Calculated properties

Ag1 Cu1 S1 (Pnma, #62), +0.5% uniaxial strain along [010]
functional: PET-OMAD-S+D3(BJ) (machine-learned potential)
remark: doubtful: it relaxed to a cell whose proportions differ from the given one's by over 8%
energy relative to the unstrained cell: 0.147 meV/atom
uniaxial stress, positive in tension: 0.618 GPa

Al4 I1 K1 O6 (P6/mmm, #191)
functional: DFT-r2SCAN
lowest optical phonon at the zone centre (negative if imaginary): -81.54 cm⁻¹

Cu1 Na1 S1 (P4/nmm, #129), +3% biaxial strain in the (001) plane
functional: GW (G₀W₀@PBEsol)
calculated smallest direct gap: 0.855 eV

B2 I8 Mg1 (P-3m1, #164)
functional: PBE+D3(BJ)
mean electron mass: 0.40 m_e

Cr1 Se4 V1 (Imma, #74), at 2 GPa
functional: DFT-HSE06
remark: doubtful: the run may have ended in a false, metastable or unconverged electronic or spin state
largest spin moment on one atom: 2.853 μB

Ba2 O9 Sr1 Ti3 (Pm, #6)
functional: PET-MAD-S 1.6 (machine-learned potential)
volume: 12.6 Å³/atom

NiAs-type MoN (P63/mmc), +1% biaxial strain in the (0001) plane
functional: DFT-PBEsol
strain normal to the (0001) plane: -0.600 %

Cl3 Cs1 Sr1 (Cm, #8)
functional: DFT-PBEsol
lattice constant a: 7.957 Å
lattice constant b: 7.940 Å
lattice constant c: 5.637 Å
density: 3.048 g/cm³
mean distance to the nearest neighbour: 2.980 Å
β of the conventional cell: 90.46 °

h-MgO
functional: GW (G₀W₀@PBE)
calculated band gap: 5.45 eV
measured: MgO (phase not stated): band gap 7.8 eV (bulk value, approximate)

Co7 Ni1 Si8 (R3, #146), -0.75% biaxial strain in the (0001) plane
functional: PET-OMat-S (machine-learned potential)
volume: 10.8 Å³/atom

kyawthuite (BiSbO4), +2% biaxial strain in the (001) plane, other dimensions held
functional: DFT-PBEsol
static permittivity: 22.3
measured: unstrained BiSbO4 (C2/c): static permittivity 20.1 (powder, dielectric measurement at 1 MHz)

beta-NaS, +3% biaxial strain in the (0001) plane, other dimensions held
functional: DFT-PBE
calculated smallest direct gap: 1.289 eV

wurtzite MgTe (P63mc)
functional: HSE06@PBE
calculated band gap: 3.14 eV
measured: band gap 3.49 eV (β, wurtzite, direct)

Se2 Te2 Ti1 Zr1 (Pm, #6)
functional: optB88-vdW
volume: 27.3 Å³/atom

Hf3 N8 Si3 (Pm, #6)
functional: HSE06@PBE
calculated band gap: 3.37 eV

Ba3 O9 Ti1 Zr2 (P4/mmm, #123)
functional: DFT-PBEsol
remark: doubtful
hole mass (harmonic mean over directions): 1.246 m_e

Al2 B3 N4 P1 (Cm, #8), at 4.5 GPa
functional: rev-vdW-DF2
volume: 10.5 Å³/atom

InAl3P2As2 (Pm), +2.4% biaxial strain in the (001) plane
functional: DFT-HSE06
calculated smallest direct gap: 1.806 eV

C1 N2 Nb2 Zr1 (I4/mmm, #139), +3% biaxial strain in the (110) plane
functional: DFT-PBEsol
density of states within about 0.2 eV of the Fermi level: 0.427 states/eV per atom
energy relative to the unstrained cell: 38.85 meV/atom
mean in-plane stress, positive in tension: 17.18 GPa

Fe5 Mn3 Sc4 (P63/mmc, #194)
functional: DFT-PBE
lattice constant a: 4.879 Å
lattice constant c: 16.26 Å

Co1 Ir1 Ru1 Ta1 (Pmmm, #47)
functional: DFT-r2SCAN
volume: 13.8 Å³/atom

Ca1 Mn1 Pb2 (I4/mmm, #139)
functional: DFT-PBE
remark: not the ground state
volume: 27.1 Å³/atom

Al1 Li3 (I4/mmm, #139)
functional: PET-MAD-S 1.6 (machine-learned potential)
remark: without LO-TO splitting
top optical phonon: 409 cm-1

Se2 Sn1 (P63/mmc, #194)
functional: PBE+D3(BJ)
density: 6.267 g/cm³
mean distance to the nearest neighbour: 2.814 Å
lattice constant a: 3.836 Å
lattice constant c: 11.51 Å
shortest distance from Sn to another atom: 2.814 Å
measured: Se2 Sn1 (trigonal, P-3m1): density 6.01 g/cm³

Li1 O6 Y1 Zr2 (Amm2, #38)
functional: DFT-PBE
hole mass (harmonic mean over directions): 1.786 m_e

ordered MgSe0.25Te0.75 (Cm, #8), +3% biaxial strain in the (001) plane
functional: DFT-PBE
energy relative to the unstrained cell: 8.172 meV/atom
mean in-plane stress, positive in tension: 1.374 GPa

Si2 V1 (I4/mmm, #139)
functional: PET-OMat-S (machine-learned potential)
remark: without LO-TO splitting
top optical phonon: 392 cm-1

Co3 Fe1 Mn1 Ni3 (P4mm, #99), on the lattice of MnFePd3Ni3
functional: WC
density of states within about 0.2 eV of the Fermi level: 1.162 states/eV per atom
spin polarisation near the Fermi level: -67.09 %
largest spin moment on one atom: 3.520 μB

MoRu2Pt2Al4 (P3m1)
functional: DFT (LDA)
remark: doubtful: the average over energy may be far from the value at the Fermi level itself, and can even change the other way
density of states within about 0.2 eV of the Fermi level: 0.710 states/eV per atom

Hf1 Nb1 O4 (Cmmm, #65)
functional: WC
density of states within about 0.2 eV of the Fermi level: 0.471 states/eV per atom

La3 O7 Ta1 (Cmmm, #65), +1% biaxial strain in the (001) plane
functional: DFT-PBE
energy relative to the unstrained cell: 1.783 meV/atom
mean in-plane stress, positive in tension: 2.034 GPa

Cr1 O2 Pd1 (C2/m, #12), +1.5% uniaxial strain along [010]
functional: MACE-MPA-0 (machine-learned potential)
volume: 12.1 Å³/atom